## UPt [Cmcm], +3.6% biaxial strain in the (001) plane
GGA-PBEsol results
remark: doubtful: a label or description may not fit the structure that was computed
lattice constant a: 4.589 Å
lattice constant b: 9.516 Å
lattice constant c: 3.761 Å
density: 17.52 g/cm³
mean distance to the nearest neighbour: 2.687 Å
shortest distance from U to its first shell of neighbours: 2.687 Å
measured: UPt (Cmcm): a = 3.703, b = 10.792, c = 4.391 Å (diffraction, on the paper's own axes)

## ScV2 [P6/mmm]
r²SCAN results
lattice constant a: 4.521 Å
lattice constant c: 2.775 Å
density: 4.964 g/cm³
mean distance to the nearest neighbour: 2.665 Å
shortest distance from V to its first shell of neighbours: 2.610 Å
longest distance from V to its first shell of neighbours: 2.956 Å

## RbMg₄Sb₃ [P4/mmm], -1% uniaxial strain along [001]
r²SCAN results
volume: 31.1 Å³/atom

## Pb2Zn3S2Se3 [Imm2]
TASK results
calculated smallest direct gap: 1.850 eV

## MnPtNi4 [Cmmm]
PET-OMat-S (machine-learned potential) results
shear modulus (Hill average): 88.27 GPa
Young's modulus (Hill average): 224.5 GPa
Poisson's ratio (Hill average): 0.272
longitudinal speed of sound in a polycrystal: 5.025 km/s
transverse speed of sound in a polycrystal: 2.814 km/s
elastic Debye temperature: 406.9 K

## Mn5FeC2 [Pmn21]
r²SCAN results
density of states within about 0.4 eV of the Fermi level: 1.118 states/eV per atom

## LaBiIn₂O₆ [Pmn2₁]
HSE results
calculated band gap: 4.05 eV

## TaCr₇ [I4/mmm], at 6 GPa
r²SCAN results
volume: 11.9 Å³/atom

## Ta₂Nb₂MoP₅ [P6̄m2]
r²SCAN results
lattice constant a: 3.308 Å
lattice constant c: 32.88 Å
density: 8.510 g/cm³
mean distance to the nearest neighbour: 2.513 Å
shortest distance from Ta to its first shell of neighbours: 2.526 Å
longest distance from Ta to its first shell of neighbours: 2.534 Å

## Hg₃Zn₃Se₄Te₂ [P3m1], -1.5% uniaxial strain along [0001]
r²SCAN results
energy relative to the unstrained cell: 1.479 meV/atom
uniaxial stress, positive in tension: -1.093 GPa

## Mg₈S₅Se₂Te [P3m1]
GGA-PBEsol results
hole mass (harmonic mean over directions): 0.444 m_e

## WC-type RuB
PET-OMat-S (machine-learned potential) results
volume: 10.1 Å³/atom

## C₄H₁₂CuN₂O₆ [C2/c]
rVV10 results
net moment: 0.04 μB/atom

## LaO₂ [Fm3̄m]
r²SCAN results
energy of formation: -2.78 eV/atom

## PtNi₃O₆ [R3]
MS1 results
remark: not the ground state; doubtful: the gap is so narrow that the bands may be inverted
hole mass (harmonic mean over directions): 0.796 m_e

## PtLi₈ [I4/mmm]
BEEF-vdW results
density of states within about 0.2 eV of the Fermi level: 0.397 states/eV per atom

## VCu₈ [I4/mmm], +4.5% uniaxial strain along [001]
GGA-PBEsol results
remark: not the ground state
lattice constant a: 7.480 Å
lattice constant c: 3.789 Å
density: 8.761 g/cm³
mean distance to the nearest neighbour: 2.477 Å
shortest distance from Cu to its first shell of neighbours: 2.462 Å
longest distance from Cu to its first shell of neighbours: 2.598 Å

## Fe3Au8 [C2/m]
SevenNet-l3i5 (machine-learned potential) results
remark: doubtful: it relaxed to a cell whose proportions differ from the given one's by over 8%
volume: 16.5 Å³/atom

## Li₇TaO₆ [R3]
r²SCAN-L results
calculated band gap: 4.71 eV

## Cr₂Pt₉Cu [I4/mmm], I4/mmm order with 56% unlike pairs
GGA-PBEsol results
density of states within about 0.4 eV of the Fermi level: 1.101 states/eV per atom
spin polarisation near the Fermi level: 36.13 %
largest spin moment on one atom: 2.463 μB
energy relative to the P4/mmm order: -1.539 meV/atom

## hcp Fe, +3.6% shear strain between [11-20] and [1-100]
MN12-SX results
remark: doubtful: the differences between the cells may be largely numerical noise or rounding
density of states within about 0.2 eV of the Fermi level: 0.734 states/eV per atom
mean Fermi velocity: 6.169 10⁵ m/s

## Cu4Ag2PdIn3Sn2 [Pm], +1% uniaxial strain along [001]
HSE12s results
calculated band gap: 0.00 eV

## Sc₂NiVO₆ [R3]
r²SCAN results
volume: 10.6 Å³/atom

## TiNiCu₄Al₂ [Pmmm], +1% biaxial strain in the (010) plane
GGA-PBEsol results
density of states within about 0.2 eV of the Fermi level: 0.594 states/eV per atom
energy relative to the unstrained cell: 1.624 meV/atom
mean in-plane stress, positive in tension: 2.135 GPa